monoclinic Cu₂SnTaTe₅ [C2, #5] was studied in r2SCAN+rVV10, where its formation energy equals -0.2 eV per atom.

a tetragonal Ti₄VNi₂Cu(310) slab [P4/mmm, #123] was studied in DFT-r2SCAN, where its surface energy equals 2.1 J/m².

LiCuVO4 [Imma] was studied in DFT-r2SCAN, where its largest atomic moment equals 0.67 μB, its magnetisation equals 0.00 T and its lead of parallel spins over the best other order equals -4 meV per magnetic atom. Measurements on it find an ordered moment of 0.31 μB (orthorhombically distorted inverse spinel, single crystal, for Cu, elastic neutron diffraction) and a saturation moment per atom of 0.1643 μB (single crystal, in a saturating field, along c, 1.3 K, pulsed-field magnetisation).

a monoclinic GaSbSe(10-2) slab [Pm, #6] was studied in DFT-r2SCAN (remark: perhaps lowered by a distortion), where its surface energy equals 0.3 J/m².

rhombohedral Sc₃HfFePd₃Sb₄ [R3m, #160] was studied in r2SCAN+rVV10 (remark: the magnetic order is undecided), where its largest atomic moment equals 1.77 μB, its magnetisation equals 0.05 T, its size of the spin polarisation at Fermi level equals 97 % and its lead of parallel spins over the best other order equals 1 meV per magnetic atom.

Within DFT-r2SCAN, ZnVO2 [R-3m] is found to have a density of 6.27 g/cm³, an energy above competing phases of 246 meV/atom and a cohesive energy of 4.81 eV/atom.

tetragonal SrZrO3 [I4/mcm] was studied in DFT-r2SCAN, where its magnetic moment equals 0.0 μB per atom.

Within r2SCAN+rVV10, Sc2SbTe5 [P1] is found to have a magnetic moment of 0.0 μB per atom.

trigonal ZrAsF [P-3m1, #164] was studied in r2SCAN+rVV10, where its magnetic moment equals 0.0 μB per atom.

monoclinic AgP [C2/m, #12] (spin polarisation off) was studied in r2SCAN+rVV10, where its formation energy equals 0.0 eV per atom.

Within DFT-r2SCAN, monoclinic LiScMg₂Cr₄Si₄ [Pm, #6] is found to have a formation energy of -0.2 eV per atom.

NiSb2O6 [P42/mnm] was studied in r2SCAN+U, where its volume equals 11 Å³ per atom.